Simulation summary

AgCo (space group P6̄m2), (112̄0) surface, 5.4 Å thick film; DFT-PBE; net moment: 0.87 μB per atom
copper manganese tin sulfide (space group Fmm2); RPBE; net moment: 0.61 μB per atom [experiment: Cu2MnSnS4 (I-42m): saturation moment per atom 0.5875 μB (in a saturating field, 1.4 K, vibrating-sample magnetometry)]
Ni (space group Fm-3m), (001) surface, 6.9 Å film; DFT-PBEsol; net moment: 0.66 μB per atom
tetrataenite (FeNi); DFT-PBEsol; net moment: 1.60 μB per atom [experiment: FeNi (alloy, Fm-3m): saturation moment per atom 1.64 μB (magnetic induction)]